Calculated properties

Compound	Space group	System	Theory	Result	experiment
MgZn4S3Se2	R3m	-2.4% biaxial strain in the (0001) plane, other dimensions held	GGA-PBEsol	directional harmonic mean hole mass ⟨1/mh*⟩⁻¹ 0.363 m₀; energy difference ΔE with respect to the unstrained lattice 13.43 meV/atom; average in-plane stress (tensile positive) -4.252 GPa	-
Sb	Pm-3m	at 0.5 GPa	GGA-PBE	atomic volume 29.8 Å³ per atom	Sb (Pm-3m) at ambient pressure: volume = 31.55 Å³/atom (diffraction)
TiO₂-B	-	+1.2% (010) biaxial strain	GFN1-xTB (tight binding)	atomic volume 10.7 Å³ per atom	unstrained TiO2 (P42/mnm): volume = 10.39 Å³/atom (diffraction)
CdPO₃	R3	uniaxial strain ε = -1.2% along [0001]	GGA-PBE	effective mass of electrons 1.45 m₀	-